tin monophosphide [R3m, #160] by r²SCAN+D3(BJ) -> volume 26 Å³/atom
KNaLi2S2 [P4mm] by DD-r²SCANH -> calculated direct gap E_g,dir 4.789 eV
Na4In2PSb [Amm2], on the lattice of Na4Ag2PSb by HSE12s -> calculated VBM–CBM gap 0.0 eV
RbLi2SbBr6 [R-3], -1.6% biaxial strain in the (0001) plane by PET-MAD-S 1.6 (machine-learned potential) (remark: without LO-TO splitting) -> highest-frequency Γ mode without LO–TO splitting 262 cm⁻¹
dicopper antimonide [P6₃/mmc, #194] by DFT-LDA -> volume 16 Å³/atom; vs lab value: Cu2Sb (P4/nmm): volume = 16.28 Å³/atom (diffraction)
Ba₂ZrNbO₆ (barium zirconium niobium oxide) [Fm3̄m, #225] by LAK -> calculated VBM–CBM gap 0.0 eV
Co2N [Pnnm] by HSE06 hybrid DFT -> density of states within about 0.2 eV of the Fermi energy 0.413 states/eV per atom
MgAg₂TiSe₄ (magnesium silver titanium selenide) [I4̄, #82] by DFT-LDA -> heat of formation -0.6 eV/atom
Zr-Fe-Al compound Zr₂Fe₂Al [Immm, #71], -3% [100] uniaxial strain by r2SCAN meta-GGA -> longest center-to-vertex distance in the Al coordination polyhedron 2.506 angstrom, average transverse strain 1.143 %
Ga₂SSeTe₂Zn [P1, #1], under biaxial strain of -2% in the (100) plane by r2SCAN meta-GGA -> longest center-to-vertex distance in the S coordination polyhedron 2.356 angstrom, strain component in the direction normal to (100) 1.607 %
CaNiRuGe2 [I-4m2] by DFT-LDA -> calculated VBM–CBM gap 0.0 eV
Ta-W compound TaW₃ [Immm, #71], under biaxial strain of -2% in the (001) plane by r2SCAN meta-GGA -> unit-cell edge length a 3.131 angstrom, unit cell dimension b 4.426 angstrom, lattice constant c 9.221 angstrom, ρ 19.04 g/cm3, mean nearest-neighbor separation 2.711 angstrom, shortest bond length from Ta to its first coordination sphere 2.711 angstrom
Ti-Nb-Au compound Ti₃Nb₃Au₂ [R32, #155] by MS-PBEl -> density of states within about 0.2 eV of the Fermi energy 0.633 states/eV per atom
Se₂Te [C2, #5] by DFT-LDA (remark: doubtful: it includes the strain energy of another functional's geometry) -> heat of formation 0.0 eV/atom
CaClO [C2/m, #12] by GGA-PBEsol -> volume 20 Å³/atom
Cs₄KRb₃Te₄ (cesium potassium rubidium telluride) [P4̄3m, #215] by r2SCAN meta-GGA -> ε(0) 6
GeSi₄Sn [I4̄m2, #119] by GGA-PBEsol (remark: without LO-TO splitting) -> highest-frequency Γ mode without LO–TO splitting 463 cm⁻¹
CaK₂Rb₂Sb₄Sr₃ [Fmm2, #42] by MACE-MPA-0+D3(BJ) (machine-learned potential) -> volume 40 Å³/atom
AuAlTe₂ (gold aluminum telluride) [R3̄m, #166] by AM05 -> hole conductivity effective mass (directional harmonic mean) 0.393 m0
ZrRuS (zirconium ruthenium sulfide) [F4̄3m, #216] by SCAN+rVV10 (remark: doubtful: the gap is so narrow that the bands may be crossed or inverted) -> calculated direct gap E_g,dir 0.197 eV
Pt-Cu compound PtCu₂ [Fm3̄m, #225] by MACE-MPA-0 (machine-learned potential) -> volume 17 Å³/atom
NaBO2 [C2/c], on the lattice of AgBO2 by MACE-MPA-0+D3(BJ) (machine-learned potential) -> lowest zone-centre optic mode frequency (negative when imaginary) 40.88 cm⁻¹
Y₄ZnGe₃ (yttrium zinc germanide) [P4/mmm, #123] by HSE06 hybrid DFT -> density of states within about 0.2 eV of the Fermi energy 0.556 states/eV per atom
aluminum monotelluride [Fm3̄m, #225], uniaxial strain ∥ [001]: +1.5%, transverse dimensions constant by r2SCAN meta-GGA -> calculated VBM–CBM gap 0.0 eV